First-principles data

MACE-MPA-0 (machine-learned potential) predicts that monoclinic Al3In3Ni4 (space group P2/m, monoclinic) has an E_f of -0.35 eV per atom.
DFT-PBEsol predicts that monoclinic Ti4Si3Ge (space group P2/m, monoclinic) (remark: doubtful: it includes the strain energy of another functional's geometry) has an E_f of -0.58 eV per atom.
AM05 gives AuSi2Sb2 (space group C2/c) (remark: doubtful: it includes the strain energy of another functional's geometry) an E_f of 0.12 eV per atom.
WC gives trigonal ZnHgSe2 (space group P3m1, trigonal) an E_f of -0.41 eV per atom.
DFT (LDA) predicts that rhombohedral Ge2InSbS5 (space group R3m, rhombohedral) (remark: doubtful: it includes the strain energy of another functional's geometry) has an E_f of -0.38 eV per atom.
r²SCAN+D3(BJ) gives GaBP2 (space group P3m1) (remark: doubtful: it includes the strain energy of another functional's geometry) an E_f of -0.20 eV per atom.
Experiment gives InCuS2 (I-42d) a formation enthalpy of -222 kJ/mol (give or take 0.034, from 902 to 1,110 K, by Knudsen-cell mass spectrometry). DFT-PBE predicts that trigonal InCuS2 (space group P3m1, trigonal) has an E_f of -0.43 eV per atom.
WC predicts that Cu2Ga3Al3 (space group P-4m2) (remark: doubtful: it includes the strain energy of another functional's geometry) has an E_f of 0.02 eV per atom.
DFT-PBE gives tetragonal Ni4HfGe2 (space group P42/mnm, tetragonal) an E_f of -0.44 eV per atom.
PBE+U gives GdIrPt3As6 (space group C2/c) an E_f of -0.61 eV per atom.
DFT-r2SCAN predicts that tetragonal ZrHfGe2O8 (space group I-4m2, tetragonal) (remark: doubtful: it includes the strain energy of another functional's geometry) has an E_f of -2.83 eV per atom.
PET-OMat-S (machine-learned potential) predicts that In2CS (space group P3m1) has an E_f of 0.25 eV per atom.
PW91 predicts that trigonal ScYN2 (space group P3m1, trigonal) (remark: doubtful: it includes the strain energy of another functional's geometry) has an E_f of -2.06 eV per atom.
DFT-r2SCAN predicts that orthorhombic NbLaO4 (space group Cmmm, orthorhombic) has an E_f of -3.20 eV per atom.
DFT-PBE gives rhombohedral Y4LaAs5 (space group R-3m, rhombohedral) an E_f of -1.56 eV per atom.
DFT-r2SCAN predicts that orthorhombic Zr2SrBaO6 (space group Amm2, orthorhombic) (remark: doubtful: it includes the strain energy of another functional's geometry) has an E_f of -3.61 eV per atom.